Simulation summary

[HISS] trigonal TiSi2Se6 in P-31m: computed E_g = 0.0 eV
[SevenNet-0 (machine-learned potential)] tetragonal CuSr2O4 in I4/mmm (remark: without LO-TO splitting): top zone-centre optical mode = 452 cm-1
[PET-OMat-S (machine-learned potential)] trigonal WSnSrO6 in P312: lowest zone-center optical phonon frequency (negative if imaginary) = 92.15 cm-1
[MACE-MPA-0 (machine-learned potential)] orthorhombic HfZr2N3 in Immm: V/N = 12 Å³ per atom
[DFT (PBEsol)] rhombohedral NiGaLa2O6 in R-3 (remark: without LO-TO splitting): top zone-centre optical mode = 672 cm-1
[DFT (PBEsol)] rhombohedral ordered K0.5Na0.5BaBr3 in R3, (0001) plane strained biaxially by +1.5%: computed E_g = 4.4 eV
[DFT-LDA] cubic InZr2Mg in Fm-3m: V/N = 21 Å³ per atom
[DFT (r2SCAN)] V5Pt in Cmmm: V/N = 13 Å³ per atom
[hybrid DFT (HSE06)] orthorhombic RuTe5 in Cmmm, pressure: 1.5 GPa: electronic density of states near the Fermi level (within about 0.2 eV) = 0.405 states/eV per atom
[r2SCAN+D3(BJ)] trigonal ordered Zr0.5Ti0.5SeTe in P3m1, [11-20] axis strained uniaxially by +0.5%: V/N = 27 Å³ per atom
[DFT (PBEsol)] monoclinic trihafnium tetranitride (Hf3N4) in C2/m: V/N = 13 Å³ per atom [experiment: Hf3N4 (I-43d): volume = 10.75 Å³/atom (diffraction)]
[DFT (r2SCAN)] cubic AlAuZr in F-43m: unit-cell edge length a = 6.290 Å, volumetric mass density = 8.412 g cm⁻³, mean nearest-neighbour distance = 2.724 Å
[MACE-MPA-0 (machine-learned potential)] tetragonal Zr3Te in P4/mmm (remark: without LO-TO splitting): top zone-centre optical mode = 177 cm-1
[DFT (r2SCAN)] rhombohedral ordered AlP0.6Sb0.4 in R3m: volumetric mass density = 3.281 g cm⁻³, mean nearest-neighbour distance = 2.430 Å, unit-cell edge length a = 4.063 Å, length of lattice vector c = 50.05 Å, average distance from the Al site to its 4 nearest neighbors = 2.497 Å
[DFT (PBEsol)] beta-CuCNS in R3m: V/N = 17 Å³ per atom [experiment: CuCNS (Pbca): volume = 16.53 Å³/atom (diffraction)]
[HISS] monoclinic ordered Ca2AuAs0.5P0.5 in P2/m: computed E_g = 0.7 eV
[optPBE-vdW] tetragonal ordered PbS0.5Te0.5 in I-42d: V/N = 43 Å³ per atom
[PET-OMat-S (machine-learned potential)] trigonal TiNb3TaN5 in P3m1: V/N = 11 Å³ per atom
[DFT-LDA] tetragonal GaPd2Sc3 in P4/mmm (remark: doubtful: it includes the strain energy of another functional's geometry): ΔH_f = -0.8 eV atom⁻¹
[hybrid DFT (HSE06)] tetragonal GaCu2BS4 in I-4, [100] axis strained uniaxially by +4.5% (remark: without LO-TO splitting): top zone-centre optical mode = 637 cm-1
[DFT (PBEsol)] tetragonal cadmium monoxide (CdO) in I4/m (remark: without LO-TO splitting): top zone-centre optical mode = 540 cm-1 [experiment: CdO (rocksalt, Fm-3m): highest zone-centre phonon = 262 cm⁻¹ (infrared measurements)]
[WC] tetragonal InLiTiZr in P4mm (remark: doubtful): average v_F = 2.244 10⁵ m/s
[HSE03] orthorhombic GaYCaSi in Amm2 (remark: doubtful): average v_F = 3.065 10⁵ m/s
[DFT (r2SCAN)] tetragonal MoSrS4 in I4_1/a (remark: doubtful): ε_∞ (isotropic average) = 6.185, long-wavelength index of refraction (isotropic average) = 2.487